First-principles data

When NaIO4 (I41/a) is measured, the refractive index is 1.705 (powder, at 589 nm, in the basal plane, grain immersion in white light). When scheelite-type NaIO4 is calculated with PBE+D3 (remark: of the electrons alone, at long wavelengths), the refraction index is 1.80 and the refractive index anisotropy (Δn) is 0.0600.
We ran BLYP on Mo5Ge3 (P6_3/mcm) and found that its site-resolved spin magnetic moment of Mo is 0.00 μB.
When Fe2P (P-62m) is measured, the saturation moment per atom is 0.98 μB (hexagonal). When Fe2P (P-62m) is calculated with vdW-DF2, the net magnetic moment μ is 0.99 μ_B/atom.
As measured, Ti3O5(OH)2 (C2/m) has a volume of 11.31 Å³/atom (300 K, diffraction). We ran RPBE on Ti3O5(OH)2 (C2/m) and found that its V/N is 12.9 Å³/atom.
When TlInSe2 (I4/mcm) is measured, a = 8.075 Å. When tetragonal TlInSe2 (I4/mcm) is calculated with PBE0, the cell parameter a is 8.198 Å and the unit cell dimension c is 6.909 Å.
We ran optB86b-vdW on pyrite-type RhSe2 and found that its ΔE_f is -0.42 eV/atom.
As measured, ZnS (P63mc) has a = 3.82, c = 6.26 Å (wurtzite 2H, synthetic). We ran PBE+D3 on wurtzite ZnS (P63mc) and found that its cell parameter a is 3.795 Å and its unit cell dimension c is 6.233 Å.
We ran PBE on MgFe2O4 (Imma) (remark: the same as without the splitting, since it is a metal in PBE) and found that its highest zone-center phonon frequency with LO-TO splitting is 604 cm^-1.